Compound  Space group  Case  Theory  Remark  Result  measured
YbAsO4  I41/amd  -  PBEsol  -  PBEsol bandgap without the f bands for the valence state in the Hubbard-I approximation 3.9 eV  -
Se6Br3Cl  P1  -  r2SCAN+D4  -  magnetic moment 0.00 μB per atom  -
KNaSe  P4/nmm  -  r2SCAN+rVV10  -  volume per atom 28.3 Å3/atom  KNaSe (Pnma): volume = 28.00 Å³/atom (diffraction)
LiMnScSe3  P6322  -  a test of r2SCAN+rVV10's magnetic order (no splitting calculated)  -  average altermagnetic spin splitting (HSE06) 0.000 eV  -
YHfAs  I4/mmm  -  r²SCAN  -  calculated bandgap 0.00 eV  -
Rb3Ba2BiI4  P63/mmc  -  r²SCAN  -  ΔE vs. competing phases 25 meV/atom  -
LaNCl  C2/m  -  r2SCAN+rVV10  -  calculated bandgap 0.74 eV  -
AgSbKr2Cl6  Fm-3m  -  r²SCAN  -  heat of formation -0.57 eV per atom  -
Cs2SeCl6  Fm-3m  -  DD-RSH-CAM with spin-orbit coupling  -  calculated DD-RSH-CAM minimum direct gap minus fundamental gap 0.23 eV  -
UIr3B2  P6/mmm  -  PBE  -  largest atomic magnetic moment 1.99 μB; magnetic polarization J 0.30 T; abs((N_↑ − N_↓)/(N_↑ + N_↓)) at EF 73 %; energetic preference for ferromagnetism over the lowest-lying alternative ordering 3 meV per magnetic atom  -
Sr2FeSbO6  Cmmm  -  r2SCAN+U  -  largest atomic magnetic moment 3.91 μB; magnetic polarization J 0.00 T; energetic preference for ferromagnetism over the lowest-lying alternative ordering -192 meV per magnetic atom  -
Ba11Gd4O17  R-3m  -  r²SCAN  -  heat of formation -3.04 eV per atom  -
MnCrO2(OH)2  Cc  -  PBE+U  -  calculated minimum direct band gap 1.20 eV  -
MnCrO4  P2/c  -  r2SCANh  -  magnetic moment 0.00 μB per atom  Mn0.5Cr0.5O2 (alloy, orthorhombically distorted rutile, CaCl2 type, Pnnm): saturation moment per atom = 0.107 μB
Li14MgO8  Imm2  -  r²SCAN  -  mass per unit volume 2.12 g/cc; E_coh per atom 4.05 eV per atom  -
LiTlSe2  I-42d  -  r²SCAN  -  magnetic moment 0.00 μB per atom  -
tetralithium silicate  P-43m  -  HSE06  -  calculated bandgap 7.43 eV  -
BaTeF6  R-3m  -  HSE06  -  calculated bandgap 5.15 eV  -
Mg2BN2Cl  Imm2  -  HSE06  -  calculated minimum direct band gap 5.10 eV  -
BaSF  Cmce  -  r2SCAN+rVV10  -  magnetic moment 0.00 μB per atom  -
Ag2Te  P212121  no spin  r2SCAN+rVV10  -  heat of formation -0.08 eV per atom  Ag2Te (monoclinic, P21/c): formation enthalpy = -36 kJ/mol (298 K)
K2CS3  C2/c  -  r²SCAN  -  heat of formation -0.68 eV per atom  -
Cs2Mn4SnSb2  I4/mmm  -  r2SCAN+rVV10  -  heat of formation -0.33 eV per atom  -
K3Cu3AuF12  C2/c  -  r²SCAN  -  magnetic moment 0.00 μB per atom  -
hexagonal lithium iodide  -  -  PBE  -  compression modulus 15 GPa  LiI (Fm-3m): bulk modulus = 16.8 GPa (piston volume)
PtRh2O4  R-3m  -  r²SCAN  the magnetic order is undecided  magnetic moment 0.00 μB per atom  -
4H-carborundum  -  -  r2SCANh  -  calculated bandgap 3.19 eV  band gap = 3.26 eV (4H, 300 K)
MnRuH3  R-3c  -  r²SCAN  -  heat of formation -0.05 eV per atom  -
Na5CoO4F2  P-1  -  HSE06  -  largest atomic magnetic moment 3.00 μB; magnetic polarization J 0.00 T; energetic preference for ferromagnetism over the lowest-lying alternative ordering -25 meV per magnetic atom  -
copper(II) sulphide  F-43m  -  PBE  -  mass per unit volume 4.48 g/cc; ΔE vs. competing phases 7 meV/atom; E_coh per atom 3.49 eV per atom; density of states at the Fermi level 0.88 per eV per atom  CuS (P63/mmc): cohesive energy = 670.2 kJ/mol, or 3.473 eV per atom (standard enthalpy of atomisation at 298 K); CuS (covellite, P63/mmc): density = 4.6 g/cm³
LaCrGe3  P63/mmc  -  PBE  -  mass per unit volume 7.06 g/cc; E_coh per atom 4.36 eV per atom; density of states at the Fermi level 0.43 per eV per atom  -
K2NaAlH5  Cm  -  r²SCAN  -  volume per atom 14.8 Å3/atom  -